Computed values

* WNi12Ga3 (P4/mmm): r²SCAN bulk modulus 217 GPa
* orthorhombic TaK₃Te₂Se₂ (Pnma): r2SCAN+rVV10 bulk modulus 16 GPa
* Zn3BeSe4 (P-43m): LDA bulk modulus 74 GPa
* tetragonal CrLiGeO₄ (P4₃22): r2SCAN+U+rVV10 bulk modulus 153 GPa
* orthorhombic GaPr₃O₆ (Cmc2₁): r2SCAN+rVV10 bulk modulus 137 GPa
* Y2ZrO5 (C2/c): r²SCAN bulk modulus 140 GPa
* cubic Bi₁₂Au₄Ba (Im-3): r2SCAN+rVV10 bulk modulus 62 GPa
* trigonal Sn₂AuPd₂ (P3m1): LDA bulk modulus 137 GPa
* La3Pd7Ge4 (Immm): r²SCAN bulk modulus 100 GPa
* orthorhombic Lu₃Ge₄ (Cmcm): r²SCAN bulk modulus 86 GPa
* orthorhombic WCoTeO₆ (P2₁2₁2): r2SCAN+U+rVV10 bulk modulus 75 GPa
* orthorhombic SrTa₂O₆ (strontium metatantalate) (Pbam): r²SCAN bulk modulus 135 GPa
* orthorhombic Zr₄BiTe₃ (Pmmn): r²SCAN bulk modulus 39 GPa
* monoclinic Ba₃YCr₄P₈O₃₂ (C2): r2SCAN+U bulk modulus 72 GPa
* tetragonal MnHf₂Si₂ (P4/mbm): r²SCAN bulk modulus 142 GPa
* trigonal Ga₂Ti₆C (P-3m1): r²SCAN bulk modulus 132 GPa
* orthorhombic CuZrGe (Pnma): PBEsol bulk modulus 150 GPa
* MnFeSiO4 (Pnma): r2SCAN+U bulk modulus 136 GPa
* Sc4Al3C6 (P63/mmc): r²SCAN bulk modulus 168 GPa
* MnGe53 (F-43m): r²SCAN bulk modulus 69 GPa
* trigonal Mg₃O₅H₄ (P-3m1): r2SCAN+rVV10 bulk modulus 67 GPa
* BaRuP (P4/nmm): r²SCAN bulk modulus 39 GPa
* InTaS2 (P-6m2): r²SCAN bulk modulus 58 GPa
* hexagonal CoBa₃N₃ (P6₃/m): r²SCAN bulk modulus 35 GPa
* Sc2Zn3Si (Pmc21): r²SCAN bulk modulus 94 GPa
* FeTe8S7O32 (P1): r²SCAN bulk modulus 24 GPa
* tetragonal ZnGa₂Se₄ (zinc gallium selenide) (P-42m): r²SCAN bulk modulus 49 GPa [measured: ZnGa2Se4 (defect stannite, I-42m): bulk modulus 47 GPa (powder, 300 K, high-pressure X-ray diffraction)]
* tetragonal NdLiS₂ (I4₁/amd): r2SCAN+rVV10 bulk modulus 54 GPa
* orthorhombic Hf₄BN₂ (Cmcm): r²SCAN bulk modulus 219 GPa
* monoclinic Mo₂W₆V₃ (C2/m): r²SCAN bulk modulus 280 GPa
* DyMnSi (Pnma): r²SCAN bulk modulus 86 GPa
* orthorhombic LiH₂SeI (Pmma): r2SCAN+D4 bulk modulus 14 GPa